DFT-PBE run on monoclinic cadmium gallium tin oxide (Cd₃Ga₂SnO₈) (Cm, No. 8) finished: volume = 13.4 Å³ per atom
MACE-MPA-0 (machine-learned potential) run on tetragonal ordered Ca₀.₅Sr₀.₅SnO₃ (P4/mmm, No. 123) finished: volume = 13.7 Å³ per atom
DFT-r2SCAN run on face-centered cubic Rh finished: volume = 13.8 Å³ per atom [experiment: volume 13.75 Å³/atom (diffraction)]
DFT-PBE run on ZrMo2O8 (C2/c), -1% uniaxial strain along [100] finished: volume = 13.5 Å³ per atom [experiment: unstrained ZrMo2O8 (C2/c): volume 13.00 Å³/atom (diffraction)]
rev-vdW-DF2 run on tetragonal magnesium tin zinc oxide (MgSnZnO₃) (P4mm, No. 99) finished: volume = 16.3 Å³ per atom
DFT (LDA) run on HfSSe (P21/m), +1.6% uniaxial strain along [001] finished: volume = 22.3 Å³ per atom
DFT-PBEsol run on monoclinic zirconium vanadium silicide (ZrVSi₄) (P2/c, No. 13) finished: volume = 14.4 Å³ per atom
DFT-PBE run on wurtzite HgS finished: volume = 27.2 Å³ per atom [experiment: HgS (F-43m): volume 25.05 Å³/atom (diffraction)]
TPSS run on Al2NP (R3m), -1.2% biaxial strain in the (0001) plane finished: volume = 14.9 Å³ per atom
DFT-r2SCAN run on monoclinic ordered Cd₀.₆Zn₀.₄S₀.₆Se₀.₄ (Cm, No. 8) finished: volume = 24.1 Å³ per atom
MACE-MPA-0 (machine-learned potential) run on CaF2-type CrO₂ finished: volume = 9.6 Å³ per atom [experiment: CrO2 (P42/mnm): volume 9.50 Å³/atom (diffraction)]
MACE-MPA-0 (machine-learned potential) run on tetragonal magnesium copper oxide (Mg₄CuO₅) (I4/m, No. 87) finished: volume = 9.6 Å³ per atom
DFT-PBEsol run on Sn4Ge3Si5 (Cm), at 8 GPa finished: volume = 23.9 Å³ per atom
DFT-PBE run on orthorhombic barium titanium tin oxide (Ba₃Ti₂SnO₉) (Cmmm, No. 65), at 10 GPa finished: volume = 12.8 Å³ per atom
DFT-PBE run on WP2 (Cmc21), -1% biaxial strain in the (100) plane finished: volume = 14.7 Å³ per atom [experiment: unstrained WP2 (Cmc21): volume 14.64 Å³/atom (diffraction)]
CHGNet 0.3.0 (machine-learned potential) run on tetragonal ordered Hf₀.₇₅Zr₀.₂₅O₂ (P4̄2m, No. 111), +2.4% biaxial strain in the (001) plane finished: volume = 11.8 Å³ per atom
r²SCAN+rVV10 run on monoclinic intermetallic CuAuSn₆Bi₂ (C2, No. 5) finished: volume = 25.4 Å³ per atom
DFT-PBE run on trigonal SbGaN₂ (P3m1, No. 156) finished: volume = 16.9 Å³ per atom
AM05 run on SnBi2S2Te2 (I-4m2) finished: volume = 29.3 Å³ per atom
DFT-PBE run on hexagonal magnesium yttrium selenide (MgY₂Se₄) (P6̄m2, No. 187) finished: volume = 32.5 Å³ per atom
DFT-PBE run on Fe8Co7Ni (P4/mmm), +2% biaxial strain in the (001) plane finished: volume = 11.7 Å³ per atom
LAK run on rock-salt TiN finished: volume = 9.8 Å³ per atom [experiment: volume 9.49 Å³/atom (diffraction)]
DFT (LDA) run on B2NP (P3m1), -1% uniaxial strain along [1-100] finished: volume = 8.5 Å³ per atom
DFT-PBE run on chalcopyrite CuInTe₂ finished: volume = 31.3 Å³ per atom [experiment: volume 29.33 Å³/atom (diffraction)]